Calculated properties

CsCu2I3 in Cmcm, +0.75% biaxial strain in the (010) plane
functional: r2SCAN
calculated energy gap: 2.62 eV

In2AsBi in P-4m2
functional: vdW-DF
calculated energy gap: 0.00 eV

2H-ZnS
functional: PBEsol
relative energy vs. the R3m polymorph: 2.01 meV per atom

BaTiO3 in Amm2
functional: GW (G0W0@PBE)
calculated minimum direct band gap: 4.095 eV
expt.: BaTiO3 (tetragonal, P4mm): smallest direct gap 3.13 eV (single crystal, 298 K, from k^2 extrapolation, optical absorption edge)

LiAgCl2 in R-3m, -1% uniaxial strain along [0001]
functional: r2SCAN
directional harmonic mean hole mass ⟨1/mh*⟩⁻¹: 1.077 m0
energy relative to the unstrained structure: 0.232 meV per atom
stress along the uniaxial loading direction (positive for tension): -0.383 GPa

LiPbCrF6 in P-31c
functional: r2SCAN
maximum local spin moment: 2.870 μB

Ti2NbVO8 in Cmm2, +2.4% uniaxial strain along [010]
functional: PBE
a-axis length: 6.582 Å
b-axis lattice constant: 6.803 Å
unit cell dimension c: 5.967 Å
crystal density: 4.569 g/cm^3
mean nearest-neighbour (NN) spacing: 1.925 Å
min. O–1NN distance: 1.879 Å

TiMoCo6 in P-6m2
functional: SevenNet-l3i5 (machine-learned potential)
V/N: 11.5 Å³ per atom

C in R-3m, started as R-3m (form 2)
functional: GFN1-xTB (tight binding)
V/N: 8.6 Å³ per atom
expt.: C (Fd-3m): volume 5.67 Å³/atom (323 K, diffraction)

Mn2Fe3Co3 in Pmm2
functional: PBEsol
remark: doubtful
distance from Fe to its farthest first-shell neighbor: 2.446 Å

LiCaAlF6 in P-31c, -1.5% biaxial strain in the (0001) plane
functional: LDA
calculated minimum direct band gap: 7.644 eV
expt.: unstrained LiCaAlF6 (P-31c): band gap 12.65 eV (single crystal, synchrotron VUV reflection and luminescence excitation spectra)

pyrochlore In2Ge2O7, +1% biaxial strain in the (110) plane
functional: PBE+D3(BJ)
remark: doubtful
directional harmonic mean hole mass ⟨1/mh*⟩⁻¹: 1.757 m0